DFT results

Within HSE, RhAgRb2F6 (space group #225) is found to have a calculated energy gap of 3.81 eV.

CuIrZr4 (space group #65) was studied in GGA-PBEsol, where its Debye temperature (elastic) equals 315.1 K.

Ni3Nb (space group #59) ((010)-plane biaxial strain: +1.6%, cell clamped out of plane) was studied in LDA (VWN), where its electronic DOS in a window of about ±0.2 eV centered on the Fermi energy equals 0.665 states/eV per atom.

Hf3Ti3Fe4Ni2 (space group I4/mmm) was studied in LDA, where its electronic DOS in a window of about ±0.4 eV centered on the Fermi energy equals 0.904 states/eV per atom.

Within LDA, AlTa2 (space group #139) is found to have an electronic DOS in a window of about ±0.2 eV centered on the Fermi energy of 0.985 states/eV per atom and a mean Fermi velocity ⟨vF⟩ of 3.046 10⁵ m/s.

Hg3ZnTe4 (space group #160) was studied in MACE-MPA-0 (machine-learned potential) (remark: without LO-TO splitting), where its top zone-centre optical mode equals 159 cm⁻¹.

Zn2AgTa (space group #99) was studied in PET-OMat-S (machine-learned potential), where its compression modulus equals 112 GPa.

Within r2SCAN+SOC, SnAgBa (space group #194) is found to have a V/N of 32.9 Å^3/atom.

Within TM, GaKH2 (space group #63) is found to have an average electron effective mass of 0.14 m_0.

Within r²SCAN, pyrite-type SnN2 (remark: without LO-TO splitting) is found to have a top zone-centre optical mode of 882 cm⁻¹.

Within HISS, iron monosilicide (space group #191) (remark: doubtful; without LO-TO splitting) is found to have a top zone-centre optical mode of 435 cm⁻¹. When FeSi (cubic B20, P213) is measured, the highest zone-centre phonon is 436 cm⁻¹ (Raman scattering).

Within HSE12, BiLi2Rb4Sb (space group #38) (-3% uniaxial deformation along [001]) is found to have a calculated energy gap of 1.27 eV.

Within r²SCAN, MgZnSSe (space group R3m) (-1.5% biaxial strain in the (10-10) plane) is found to have a perpendicular strain ε⊥ along the (10-10) normal of 1.370 %.

Within rev-vdW-DF2, BiSnO2Br (space group #107) is found to have a compression modulus of 42 GPa.

Within PBEsol+DMFT, Ti4AlSiN2 (space group P-6m2) is found to have a calculated energy gap of 0.00 eV.

Within MACE-MPA-0 (machine-learned potential), FeMoAl (space group P-3m1) (remark: not the ground state) is found to have a Voigt–Reuss–Hill shear modulus of 55.71 GPa, a Young's modulus (Voigt–Reuss–Hill average) of 152.0 GPa, a second-order elastic constant C11 of 311.7 GPa, a second-order elastic constant C12 of 170.0 GPa, a second-order elastic constant C13 of 110.5 GPa and a second-order elastic constant C33 of 285.7 GPa.

Within r2SCAN+SOC, BiSb3SeTe5 (space group #8) (remark: doubtful: it includes the strain energy of another functional's geometry) is found to have a ΔHf of -0.16 eV per atom.

Within GW (G0W0@r2SCAN), Al5P3As2 (space group #44) (under an applied pressure of 1 GPa) is found to have a calculated Eg^dir of 2.132 eV.

Within GGA-PBEsol, Mn4Co3Fe (space group #229) is found to have a V/N of 11.0 Å^3/atom.

Within r²SCAN, PtSnS3Se (space group #12) (remark: without LO-TO splitting) is found to have a top zone-centre optical mode of 335 cm⁻¹.

Within r2SCAN+D3(BJ), Al2SeS (space group #160) is found to have a V/N of 23.2 Å^3/atom.

Within LDA, strontium pyroniobate (space group #12) (at the lattice parameters of Ca2Nb2O7) is found to have a calculated Eg^dir of 4.039 eV. Experiment gives unstrained Sr2Nb2O7 (layered perovskite, Cmc21) a band gap of 4.0 eV.

Mg4ZnO5 (space group Immm) (at 2 GPa) was studied in r²SCAN, where its calculated Eg^dir equals 4.484 eV.

GaMn2W (space group #225) was studied in GGA-PBEsol, where its ΔHf equals -0.12 eV per atom.

Within SCAN, In4N2PAs (space group #156) (remark: doubtful: it includes the strain energy of another functional's geometry) is found to have a ΔHf of -0.01 eV per atom.

Within r²SCAN, Zn3Ca2Se4Te (space group #160) is found to have a V/N of 28.3 Å^3/atom.

Within r²SCAN, Cu2Ni (space group #164) (+1.5% uniaxial deformation along [11-20]) is found to have a V/N of 11.1 Å^3/atom.

Within r²SCAN, CdTa2O6 (space group Imm2) (remark: doubtful) is found to have an average electron effective mass of 0.78 m_0.

Within r²SCAN, Cu2TaTi (space group #187) is found to have an electronic DOS in a window of about ±0.2 eV centered on the Fermi energy of 0.986 states/eV per atom, a direction-averaged Drude plasma frequency of 4.494 eV, a free-carrier plasma energy in the ab plane of 4.319 eV, a Drude plasma energy ħω_p along the c axis of 4.824 eV, a mean ρ0 × λ over crystal directions of 9.342 10⁻¹⁶ Ω m² and a (ρλ)_ab of 9.762 10⁻¹⁶ Ω m².

ZnMg2O3 (space group #47) was studied in r²SCAN, where its V/N equals 9.4 Å^3/atom.

HfZrO4 (space group P2/c) was studied in AM05, where its calculated Eg^dir equals 4.157 eV.

Within r²SCAN, MgSr5Se6 (space group #12) is found to have a ΔHf of -2.18 eV per atom.